At the r2SCAN+U level, Ce8Pt2ZrO20 (space group P1) shows a computed minimum vertical gap between the valence and conduction bands of 1.14 eV.
According to r2SCAN, hexagonal Sc2Mg2Zr4Nb2Al9 (space group P-6m2, no. 187) has a maximum magnetic moment on an individual atom of 0.29 μB, a saturation magnetization of 0.05 T, a magnitude of the spin polarization at the Fermi level of 17 % and a magnetic energy difference ΔE = E_other − E_FM (lowest-energy other order) of 5 meV per magnetic atom.
At the r2SCAN+rVV10 level, famatinite-type InGa3N4 shows a K_0 of 184 GPa.
According to r2SCAN, TbNi2Ge2 (space group I4/mmm) has a ΔE_f of -0.73 eV per atom.
According to r2SCAN, monoclinic LaBi3TeO8 (space group Cm, no. 8) has a crystal density of 7.47 g cm⁻³, an energy above the convex hull of competing phases of 114 meV atom⁻¹ and a crystal binding energy relative to isolated atoms of 4.41 eV per atom.
According to r2SCAN+D4, monoclinic Cd(NH3)2F2 (space group C2/m, no. 12) has a crystal density of 3.44 g cm⁻³.
According to the study of doping limits (r2SCAN, against HSE06's band edges), BaCaSiO4 (space group Pnma) has a p-type doping limit above the VBM of 0.67 eV and an n-type Fermi-level limit below E_C of 0.11 eV.
According to HSE06, tetragonal Ba2Fe2O5 (space group P4/mmm, no. 123) has a total magnetic moment per atom of 0.00 μ_B/atom.
At the HSE06 level, Ge2SeS (space group Pmc21) shows a total magnetic moment per atom of 0.00 μ_B/atom.
At the HSE06 level, triclinic RbZn2VMoO8 (space group P-1, no. 2) shows a computed bandgap energy of 4.59 eV.
At the HSE06 level, RbHgF3 (space group Pnma) shows a computed bandgap energy of 2.58 eV.
According to r2SCAN, Mn6AlSi (space group P4/mmm) has a K_0 of 126 GPa.
At the r2SCAN+U level, triclinic Ba4Fe3Cr(SO4)8 (space group P1, no. 1) (remark: the magnetic order is undecided) shows a total magnetic moment per atom of 0.17 μ_B/atom.
According to the study of a defect in HSE06 (on r2SCAN+rVV10's structures), molybdenum replacing vanadium in rhombohedral ScV7O19 (space group R-3, no. 148) has a dopant donor level below the CBM (HSE06) of 1.29 eV and a HSE06 ionization energy of the deepest defect level, measured from the nearer band edge of 1.29 eV.
At the r2SCAN+rVV10 level, tetragonal Pd4InAl (space group P4/nmm, no. 129) shows a crystal density of 10.35 g cm⁻³, an energy above the convex hull of competing phases of 18 meV atom⁻¹, a crystal binding energy relative to isolated atoms of 4.71 eV per atom and an electronic DOS g(E_F) of 0.29 per eV per atom.
At the r2SCAN level, tetragonal Ta11Ru6Hg2 (space group I4/mmm, no. 139) shows a ΔE_f of -0.28 eV per atom.
At the r2SCAN level, a (010) slab of wurtzite-derived MgGeN2 shows a surface energy of 1.87 J/m2.
At the r2SCAN level, a (001) slab of tetragonal Ca3LaFe8As8 (space group P4/mmm, no. 123) shows a surface energy of 0.60 J/m2.
At the r2SCAN+rVV10 level, orthorhombic Pb2HfO6 (space group Pbcn, no. 60) shows a V/N of 13.1 Å³/atom.
At the PBEsol level, ordered inverse spinel Mg2TiO4 shows a K_0 of 154 GPa. Experiment gives Mg2TiO4 (cubic inverse spinel, Fd-3m) a bulk modulus of 152 GPa (ultrasonic measurements).
According to r2SCAN, cubic Sc12Co6Sn (space group Im-3, no. 204) (elements: metals) (remark: another defect is cheaper) has a lowest E_f (antisite pair) of 2.56 eV.
At the BEEF-vdW, on RPBE's structures level, a (0001) slab of trigonal Ti2CS2 (space group P-3m1, no. 164) (slab: large) shows an energy of adsorption E_ad of hydrogen at the BEEF-vdW level of 0.23 eV.
According to r2SCAN, a (10-17) slab of rhombohedral TmHfN2 (space group R-3m, no. 166) has a surface energy of 1.99 J/m2.
At the r2SCAN level, tetragonal RbNa2Th6Mg8P8N6H (space group I4/mmm, no. 139) shows a shear modulus of elasticity of 34 GPa and a Young's modulus of 86 GPa.
At the r2SCAN with the RPA's correction level, a neutral Co vacancy in L10 CoPt (space group P4/mmm) shows a formation energy of a neutral Co vacancy including the random phase approximation correction of 1.64 eV.
According to r2SCAN+rVV10, Ag2CuAsO4 (space group P1) has a ΔE_f of -0.79 eV per atom.
At the r2SCAN level, Cs2Mg4SiF14 (space group C2/m) shows a K_0 of 49 GPa.
At the HSE06 level, orthorhombic BaHfSeS2 (space group Pnma, no. 62) shows a computed minimum vertical gap between the valence and conduction bands of 1.64 eV and a computed band gap including spin-orbit coupling of 1.56 eV.
At the r2SCAN+D4 level, trigonal Y2SiBr2 (space group P-3m1, no. 164) shows a V/N of 29.0 Å³/atom.
According to r2SCAN, monoclinic NaLiPtCuSn2 (space group P2_1/c, no. 14) has a crystal density of 7.22 g cm⁻³, an energy above the convex hull of competing phases of 106 meV atom⁻¹, a crystal binding energy relative to isolated atoms of 3.46 eV per atom and an electronic DOS g(E_F) of 0.35 per eV per atom.
According to r2SCAN+rVV10, CsInF3 (space group Fm-3m) has a total magnetic moment per atom of 0.00 μ_B/atom.
According to HSE06, monoclinic Rb4GeO4 (space group C2/c, no. 15) has a computed bandgap energy of 4.06 eV.